{"compound": "Y2Sc2InN5", "space_group": "C2/m", "system": "(100) surface, 4.8 Å film", "method": "GGA-PBEsol", "electron work function [eV]": 3.7}
{"compound": "(010) orthorhombic Ta2VW3 surface", "space_group": "#65", "system": "4.5-Å-thick slab", "method": "GGA-PBEsol", "γ_surf [J m⁻²]": 3.1}
{"compound": "CsRbPtCl6", "space_group": "F-43m", "method": "GGA-PBEsol", "bulk modulus B [GPa]": 12}
{"compound": "orthorhombic disilicon dinitride oxide", "space_group": "#36", "system": "Ge_Si center, 1 of 12 replaced", "method": "MACE-MPA-0 (machine-learned potential)", "energy of substitution [eV]": 2.8}
{"compound": "rhombohedral lanthanum gallate", "method": "SevenNet-0 (machine-learned potential)", "formation energy per atom [eV atom⁻¹]": -2.7}
{"compound": "monoclinic CDA", "space_group": "#11", "measured": "CsH2AsO4 (I-42d): density 3.53 g/cm³ (single crystal)", "method": "GGA-PBE", "lattice parameter along the a axis [Å]": 5.191, "lattice constant b [Å]": 6.642, "length of lattice vector c [Å]": 8.174, "crystal density [g/cm³]": 3.381, "mean NN distance [Å]": 1.514, "β (conventional cell) [deg]": 107.4}
{"compound": "monoclinic Mo2ZrTi2N5", "space_group": "#12", "method": "PET-OMAD-S (machine-learned potential)", "Debye temperature from elastic constants [K]": 509.5}
{"compound": "Hf3ZrS5Se3", "space_group": "Pm", "system": "sheet, 2 layers", "method": "DFT-LDA", "calculated energy gap [eV]": 0.6}
{"compound": "CdZnCl4", "space_group": "C2/m", "method": "PBE+D3(BJ)", "arithmetic mean of the Voigt and Reuss shear moduli [GPa]": 11.50, "VRH Young's modulus [GPa]": 29.73}
{"compound": "hcp Ru", "space_group": "P63/mmc", "system": "(0001) surface, 6.4 Å film", "measured": "work function 5.4 eV ((0001) face)", "method": "r²SCAN", "electron work function [eV]": 4.9}
{"compound": "Hf3CN2", "space_group": "P-3m1", "system": "Pb substituting for Hf (site 2 of 3), 5.56% Pb", "method": "GGA-PBE", "average DOS within approximately ±0.4 eV of the Fermi level [states/eV per atom]": 0.252}
{"compound": "hexagonal Hf2Ta3NbN6", "space_group": "#187", "system": "neutral Nb_Hf center, 48-atom cell, chemical potentials of the pure elements", "method": "GGA-PBEsol", "E_form [eV]": 0.9}
{"compound": "NdAu2Si2", "space_group": "I4/mmm", "system": "(100) surface, 4.3 Å film", "method": "r²SCAN", "remark": "not the ground state", "magnetic moment [μ_B/atom]": 0.7}
{"compound": "hafnium disulphide", "system": "2D sheet", "method": "revPBE", "IP [eV]": 6.3}
{"compound": "cubic GeC7", "space_group": "#215", "system": "neutral H_i center, supercell of 64 atoms", "method": "r²SCAN", "net μ_spin per cell [μ_B]": 1, "maximum local spin moment [μ_B]": 0.276}
{"compound": "(010) orthorhombic Ta5NbC3N3 surface", "space_group": "#38", "system": "4.5-Å-thick slab", "method": "PET-OMAD-S (machine-learned potential)", "γ_surf [J m⁻²]": 3.4}
{"compound": "rhombohedral ordered Si0.5Sn0.5", "space_group": "#160", "method": "r²SCAN", "remark": "doubtful", "average DOS within approximately ±0.4 eV of the Fermi level [states/eV per atom]": 0.092}
{"compound": "(001) tetragonal AgAl surface", "space_group": "#141", "system": "10.5-Å-thick slab", "method": "r²SCAN", "remark": "doubtful: it includes the strain energy of another functional's geometry", "γ_surf [J m⁻²]": 1.1}
{"compound": "HfTa2C3", "space_group": "Immm", "method": "GGA-PBE", "average DOS within approximately ±0.2 eV of the Fermi level [states/eV per atom]": 0.281, "arithmetic mean of the Voigt and Reuss shear moduli [GPa]": 213.8, "VRH Young's modulus [GPa]": 516.5, "Poisson's ratio ν_H in the Hill approximation": 0.208, "polycrystalline P-wave velocity [km s⁻¹]": 6.494, "polycrystalline transverse sound velocity [km s⁻¹]": 3.942}
{"compound": "(11-20) trigonal Be2YTaSi2 surface", "space_group": "#164", "system": "3.7-Å-thick slab", "method": "PET-OMat-S (machine-learned potential)", "γ_surf [J m⁻²]": 1.9}
{"compound": "monoclinic Cd2HgCl6", "space_group": "#12", "method": "GLLB-SC", "directional harmonic mean hole mass ⟨1/m_h*⟩⁻¹ [mₑ]": 1.733}
{"compound": "rhombohedral sodium gallate", "space_group": "#166", "system": "neutral H_i center, 28-atom cell, chemical potentials of the pure elements", "method": "SevenNet-l3i5 (machine-learned potential)", "E_form [eV]": 1.6}
{"compound": "FeB-type TiSi", "space_group": "Pnma", "system": "(001) surface, 5.0 Å film", "method": "DFT-LDA", "average DOS within approximately ±0.2 eV of the Fermi level [states/eV per atom]": 1.173}
{"compound": "ordered Sn0.75Ge0.25S", "system": "2D sheet", "method": "rSCAN", "remark": "doubtful: it relaxed to a cell whose proportions differ from the given one's by over 8%", "IP [eV]": 5.2}
{"compound": "orthorhombic ordered In0.4Al0.6Sb", "space_group": "#44", "method": "r²SCAN", "V/N [Å^3/atom]": 32}
{"compound": "trigonal ordered Si0.5Ge0.375Sn0.125", "space_group": "#156", "system": "neutral Vac_Si center (next to 3 Ge and 1 Si), 32-atom cell, chemical potentials of the pure elements", "method": "PET-OMat-S (machine-learned potential)", "E_form [eV]": 2.5}
{"compound": "(010) orthorhombic titanium disilicide surface", "space_group": "#71", "system": "11.9-Å-thick slab", "method": "GGA-PBEsol", "DOS at the Fermi level [states/eV per atom]": 0.453}
{"compound": "monoclinic Cd4Hg2SeSTe4", "space_group": "#5", "method": "PBE0", "remark": "doubtful: it includes the strain energy of another functional's geometry", "enthalpy of mixing ΔH_mix from the Imm2 end members Cd2HgSTe2 and Cd2HgSeTe2 [meV per atom]": -0.249}
{"compound": "(001) cubic thallium(I) chloride surface", "space_group": "#225", "system": "16.3-Å-thick slab", "method": "LAK", "IP [eV]": 5.8}
{"compound": "rock-salt MgSe", "space_group": "Fm-3m", "method": "vdW-DF", "V/N [Å^3/atom]": 22}
{"compound": "rhombohedral ordered In0.5Ga0.5Se", "space_group": "#160", "system": "2D sheet, layer number N = 1", "method": "DFT-LDA", "remark": "doubtful: it includes the strain energy of another functional's geometry", "formation energy per atom [eV atom⁻¹]": -0.5}
{"compound": "RuCoAl2", "space_group": "P4/mmm", "method": "GGA-PBEsol", "remark": "without LO-TO splitting", "highest-frequency Γ mode without LO–TO splitting [cm⁻¹]": 387}